Calculated properties

We ran GGA-PBE on Bi4N3F3 in C2/m and found that its volume is 18 Å³/atom.
When tetragonal SrTi2ZrO6 in P4/mmm is calculated with r²SCAN, the density of states within about 0.2 eV of the Fermi level is 0.491 states/eV per atom.
When Pb6Se5Te in P3m1 is calculated with SevenNet-0 (machine-learned potential), the formation energy is -0.5 eV/atom.
We ran GGA-PBEsol on hexagonal CoCu in P6_3/mmc and found that its formation energy is 0.2 eV/atom.
When monoclinic HfTi7Si8 in Pm (-1.6% uniaxial strain along [100]) is calculated with r²SCAN, the density of states within about 0.4 eV of the Fermi level is 0.353 states/eV per atom, the energy relative to the unstrained cell is 3.397 meV/atom and the uniaxial stress, positive in tension is -4.576 GPa.
We ran LDA (VWN)+SOC on tetragonal WAs2 in I4/mmm and found that its density of states within about 0.2 eV of the Fermi level is 0.583 states/eV per atom.
When hexagonal TiReSe4 in P-6m2 is calculated with rev-vdW-DF2, the density of states within about 0.2 eV of the Fermi level is 0.723 states/eV per atom.
We ran vdW-DF-cx on orthorhombic TiSiO4 in Cmmm (-0.75% biaxial strain in the (001) plane) and found that its volume is 9 Å³/atom.
When triclinic HgV2P4O14 in P-1 (-3% biaxial strain in the (010) plane) is calculated with GGA-PBE, the largest spin moment on one atom is 1.428 μB.
When MgZnO2 in P3m1 (+3% uniaxial strain along [0001]) is calculated with vdW-DF-C09, the volume is 12 Å³/atom.
When Ge2ZrTiO6 in Fm-3m is calculated with GGA-PBE, the mean electron effective mass is 0.28 m_e.
We ran LDA on PbCdSe2 in P-6m2 (remark: doubtful) and found that its density of states within about 0.2 eV of the Fermi level is 0.036 states/eV per atom.
We ran r²SCAN on tetragonal MnPtCoPd in P4mm (remark: not the ground state) and found that its net magnetic moment is 1.7 μB/atom.
We ran GGA-PBEsol on orthorhombic Pb2ZrTiO6 in Amm2 (at 15 GPa) and found that its theoretical band gap is 2.2 eV.
We ran GGA-PBE on hexagonal Ni7AuIn4 in P-6m2 (at 4 GPa) and found that its density of states within about 0.4 eV of the Fermi level is 0.663 states/eV per atom.
We ran GW (G0W0@PBE) on CsKCl2 in R-3m (+1% biaxial strain in the (0001) plane, other dimensions held) and found that its theoretical band gap is 7.6 eV.
We ran GGA-PBEsol on monoclinic AgPt3Au2 in C2 (-0.8% biaxial strain in the (001) plane) and found that its theoretical band gap is 0.0 eV.
Measurements on unstrained Ga2O3 (monoclinic, C2/m) find a band gap of 4.9 eV. When beta-Ga2O3 in C2/m (+2% uniaxial strain along [010]) is calculated with HSE06@PBE, the theoretical band gap is 3.6 eV.
When rhombohedral HfNb4C5 in R-3m (+1.2% biaxial strain in the (0001) plane) is calculated with GGA-PBE, the lattice constant a is 3.232 Å, the lattice constant c is 38.75 Å, the density is 8.673 g/cm³, the mean distance to the nearest neighbour is 2.260 Å, the shortest distance from Nb to its first shell of neighbours is 2.242 Å and the longest distance from Nb to its first shell of neighbours is 2.278 Å.
We ran MACE-MPA-0+D3(BJ) (machine-learned potential) on Mg2GaAl3O8 in Cm (+2.4% uniaxial strain along [010], other dimensions held) and found that its energy relative to the unstrained cell is 4.810 meV/atom and its uniaxial stress, positive in tension is 6.153 GPa.
When InGa3AlAs5 in C2 (C2 order with 50% unlike pairs) is calculated with GGA-PBEsol, the formation energy is -0.3 eV/atom.
In the lab, LiNbO3 (R3c) shows an optical gap of 3.83 eV (optical absorption). We ran GGA-PBE on ferroelectric LiNbO3 and found that its theoretical band gap is 3.5 eV.
We ran r²SCAN on monoclinic SrFeGe2O6 in C2/c and found that its largest spin moment on one atom is 3.670 μB.
When hexagonal TaNbP2 in P-6m2 is calculated with GGA-PBE (remark: without LO-TO splitting), the highest zone-center phonon frequency is 386 cm-1.